Computed values

ZrGeSb (space group P4/nmm) by LDA -> cell volume per atom 20.2 Å³ per atom
LaRh₃B₂ (space group P6/mmm, hexagonal), neutral vacancy on the La sublattice (VLa), 36-atom cell, chemical potentials of the pure elements by PET-MAD-S 1.6 (machine-learned potential) -> defect formation energy 1.37 eV
GeSiN₂O (space group P2₁, monoclinic) by r2SCAN+rVV10 (remark: doubtful: it includes the strain energy of another functional's geometry) -> formation energy -1.28 eV/atom
YSc₂N₃ (space group Immm, orthorhombic), (010) surface plane, 4.7 Å thin film by PBEsol -> ionization potential (IP) 3.18 eV
TaNb₂HfC₃ (space group R3m, rhombohedral), (112̄0) surface plane, 7.9 Å thin film by PBE -> surface energy γ 3.01 J m⁻²
In4PAs3 (space group P3m1), neutral As vacancy (site 2 of 3), 32-atom cell by PBE -> mean outward relaxation of the nearest neighbours around the defect -0.147 angstrom, maximum host-atom displacement 0.155 angstrom
Ti3Nb3Al2C4 (space group P-3m1) by LDA -> DOS within ~0.4 eV of EF 0.323 states/eV per atom
gamma-Fe, (001) surface plane, 3.5 Å thin film by PBE (remark: not the ground state) -> calculated E_gap 0.00 eV; vs experimental value: bulk Fe (gamma, Fm-3m): band gap = 0 eV (metallic, no gap)
rhombohedral GeSe, two-dimensional structure, 1 layer thick by LDA (remark: doubtful) -> ionization potential (IP) 6.06 eV; vs experimental value: GeSe (orthorhombic (GeS-type, Pnma)): ionisation energy = 5.47 eV (photoemission)
NbSnS2Se2 (space group P2/m), sheet, 1 layer by LDA (remark: doubtful: it includes the strain energy of another functional's geometry) -> formation energy -0.59 eV/atom
AuTl2 (space group I4/mcm), (101) surface, 4.4 Å film by PBE -> electron work function 3.55 eV
CuInTe₂ (space group P3m1, trigonal), (112̄0) surface plane, 8.8 Å thin film by RPBE (remark: doubtful: it includes the strain energy of another functional's geometry) -> surface energy γ 0.12 J m⁻²
Si₂GeSn (space group R3m, rhombohedral), (112̄0) surface plane, slab thickness 8.2 Å, H-passivated by LDA -> electron affinity 3.53 eV
Co₄GeSi₃ (space group R3, rhombohedral) by mBJ -> calculated HOMO-LUMO gap 0.000 eV
Si₃C₂Sn (space group P3m1, trigonal), (112̄0) surface plane, 3.5 Å thin film by r2SCAN -> calculated E_gap 0.00 eV
MgCdSSe (space group P3m1, trigonal), (112̄0) surface plane, 6.3 Å thin film by HSE06@PBE -> electron affinity 3.50 eV
GaAl5P3As3 (space group P3m1) by HSE06+D3(BJ) -> calculated largest energy gap near the Fermi level 2.044 eV, calculated HOMO-LUMO gap 2.044 eV
alpha-quartz SiO₂, (0001) surface plane, 7.4 Å thin film by HSE06@PBE -> calculated smallest direct gap 5.437 eV; vs experimental value: bulk SiO2 (P42/mnm): optical gap = 8.75 eV (single crystal, 290 K, optical absorption threshold)
Ga₂Al₂As₃P (space group Pm, monoclinic) by r2SCAN+D3(BJ) (remark: doubtful: it includes the strain energy of another functional's geometry) -> alloy formation enthalpy from the Pmc21 parent compounds GaAlAs₂ and GaAlP₂ 4.847 meV/atom
Sc₃TaO₇ (space group C222₁, orthorhombic) by PBEsol -> crystallographic density Dx 5.587 g/cc, mean nearest-neighbour (NN) spacing 2.015 angstrom, a-axis lattice constant 7.205 angstrom, length of lattice vector b 9.991 angstrom, length of lattice vector c 7.065 angstrom, average nearest-neighbor distance around Sc (CN = 6) 2.177 angstrom
Nb2VSi6 (space group C222), (001) surface, 19.5 Å film by PET-OMat-S (machine-learned potential) -> surface energy γ 1.86 J m⁻²
AlAs, (110) surface plane, 10.0 Å thin film by PBEsol -> calculated E_gap 0.69 eV; vs experimental value: bulk AlAs (F-43m): band gap = 2.16 eV (298 K)
GeSi₃ (space group R3̄, rhombohedral) by PBEsol -> DOS within ~0.4 eV of EF 0.134 states/eV per atom
K₂NiF₄ (space group I4/mmm, tetragonal), Mg substituting for Ni (MgNi), substituted fraction x = 1/4 by PBE -> a-axis lattice constant 4.058 angstrom, length of lattice vector c 13.27 angstrom, average nearest-neighbor distance at the 6-coordinate dopant site 2.015 angstrom, ΔV/V (per-atom volumes) -0.129 %
r-BN (space group R3m, rhombohedral), two-dimensional structure, 1 layer thick by non-SCC DFTB+LJ (tight binding) -> calculated smallest direct gap 3.949 eV; vs experimental value: BN (hexagonal (layered), P63/mmc): smallest direct gap = 6.42 eV (film, 300 K, photocurrent excitation spectroscopy)
rock-salt TiN (space group Fm-3m), (001) surface, 8.4 Å film by r2SCAN -> electron work function 2.65 eV; vs experimental value: TiN (Fm-3m): work function = 3.9 eV (device electrode)
TiS, (112̄0) surface slab, thickness ≈ 11 Å, O substituted for the outermost S by PW91 -> DOS within ~0.2 eV of EF 0.514 states/eV per atom
NiPtAs₄ (space group P2₁/c, monoclinic) by r2SCAN -> transverse wave speed cT in a polycrystalline solid 3.114 km s⁻¹, θD^el 399.4 K
NbW₃Te₈ (space group Pm, monoclinic), In substituting for Nb (InNb), substituted fraction x = 1/4 by PBE+D3(BJ) -> DOS within ~0.4 eV of EF 0.368 states/eV per atom
TiCu, (001) surface slab, with a thickness of about 12 Å by r2SCAN -> calculated E_gap 0.00 eV
delafossite PdCoO2 (space group R-3m) by PBEsol -> a-axis lattice constant 2.813 angstrom, length of lattice vector c 17.63 angstrom; vs experimental value: a = 2.83, c = 17.73 Å (3R delafossite, 300 K)
Hf₂VC₃ (space group Immm, orthorhombic) by PET-OMat-S (machine-learned potential) -> arithmetic mean of the Voigt and Reuss shear moduli 169.9 GPa, Hill-averaged Young's modulus 412.8 GPa, highest zone-center phonon frequency of the computed cell 685.9 1/cm, alloy formation enthalpy from the Fm3̄m parent compounds HfC and VC 102 meV/atom, polycrystalline Poisson's ratio ν (Hill average) 0.215, polycrystalline longitudinal sound velocity 6.589 km s⁻¹